Computed values

When calcium pyrotantalate (Fd$\bar{3}$m) (+0.8% uniaxial strain parallel to [111]) is calculated with PET-MAD-S 1.6 (machine-learned potential), the strain energy E$_s$ is 0.642 meV atom⁻¹ and the applied uniaxial stress (σ > 0 for tension) is 2.028 GPa.
When Co$_3$Al$_2$ (P4/mmm) is calculated with MGGAC, the magnetic moment per atom is 0.5 μB/atom.
We ran DFT-PBEsol on Al8P5Bi3 (Amm2) and found that its bulk elastic modulus is 66 GPa.
We ran DFT-HSE06 on Fe$_4$PtPd$_2$Ni$_3$ (P4mm) and found that its theoretical band gap is 0.0 eV.
When Ga$_3$Al$_5$N$_7$P (P3m1) is calculated with DFT-r2SCAN, the crystal density is 4.200 g/cc, the nearest-neighbor distance averaged over all atoms is 1.936 Å, the a-axis lattice constant is 3.204 Å, the unit-cell parameter c is 21.04 Å and the average first-shell bond length around the Ga site is 1.961 Å.
We ran DFT-PBEsol on Na3ClBr2 (P-3m1) and found that its elastic-constant Debye temperature T$_D$ is 238.3 K.
We ran DFT-r2SCAN on tungstia (R$\bar{3}$c) and found that its volume is 13 A^3/atom. When WO3 (P21/c) is measured, the volume is 13.24 Å³/atom (diffraction).
When RbAlSe$_2$O$_8$ (P$\bar{3}$m1) is calculated with SevenNet-l3i5 (machine-learned potential) (remark: without LO-TO splitting), the top zone-centre optical mode is 960 1/cm.
We ran sX-LDA on CaIn2Bi (P4/mmm) and found that its N(E) within ~0.2 eV of E$_F$ is 0.419 states/eV per atom.
When Ba$_2$TiO$_3$F$_2$ (P4/nmm) is calculated with DFT-r2SCAN, the ΔE$_f$ is -3.7 eV atom⁻¹.
We ran SevenNet-0 (machine-learned potential) on Cs$_2$SeS$_2$ (Cmc2$_1$) (-3% uniaxial strain parallel to [001]) and found that its strain energy E$_s$ is 1.076 meV atom⁻¹ and its applied uniaxial stress (σ > 0 for tension) is -0.299 GPa.
When ZnPb$_4$Se$_5$ (R$\bar{3}$m) is calculated with DFT-HSE06, the crystal density is 7.921 g/cc, the nearest-neighbor distance averaged over all atoms is 2.974 Å, the a-axis lattice constant is 4.232 Å, the unit-cell parameter c is 52.27 Å and the mean bond length between the Zn site and its 6 nearest neighbours is 2.793 Å.
When Sc6GaSi (P-6m2) is calculated with PET-OMAD-S (machine-learned potential), the lowest optical phonon frequency at Γ (imaginary shown as negative) is 91.75 1/cm.
When MnCo$_5$Ga$_2$ (I4/mmm) is calculated with OFR2, the magnetic moment per atom is 1.2 μB/atom.
We ran DFT-PBEsol on Ti$_3$Cu$_5$ (Cmmm) and found that its volume is 13 A^3/atom.
When Tl$_2$SnSeTe (P2$_1$/m) (constrained to the K$_2$SnSeTe lattice) is calculated with DFT-HSE06, the n at 589 nm is 3.796, the k (589 nm) is 0.875, the n at 193 nm is 0.934 and the k (193 nm) is 1.687.
We ran DFT-r2SCAN on NaCa3Ta4N8 (R-3m) (-0.75% uniaxial strain along [11-20]) and found that its N(E) within ~0.4 eV of E$_F$ is 0.283 states/eV per atom, its strain energy E$_s$ is 0.890 meV atom⁻¹ and its applied uniaxial stress (σ > 0 for tension) is -3.009 GPa.
We ran DFT-PBEsol on TiSiC$_2$ (P6$_3$mc) and found that its bulk elastic modulus is 188 GPa.
When AuIF$_6$ (R$\bar{3}$) is calculated with DFT-HSE06, the theoretical band gap is 1.6 eV.
We ran MACE-MPA-0 (machine-learned potential) on HfTiCoSi2 (I-4m2) (remark: without LO-TO splitting) and found that its top zone-centre optical mode is 549 1/cm.
When NbMn$_2$Ga (Fm$\bar{3}$m) (ferromagnetic (110) planes stacked antiferromagnetically) is calculated with MVS, the N(E) within ~0.4 eV of E$_F$ is 0.541 states/eV per atom and the maximum site-projected spin moment is 2.903 μ_B.
When CrPt (Pmma) is calculated with PBEsol+DMFT, the largest long-lived d-shell local moment in the paramagnetic state is 3.533 μ_B and the largest instantaneous d-shell moment m$_{inst}$ is 3.777 μ_B.
We ran DFT-r2SCAN on ScInS2 (P63/mmc) (-0.5% biaxial strain in the (10-10) plane) and found that its theoretical band gap is 0.6 eV.
When ZrCo$_2$Si$_3$ (I4/mmm) is calculated with SevenNet-l3i5 (machine-learned potential) (remark: without LO-TO splitting), the top zone-centre optical mode is 395 1/cm.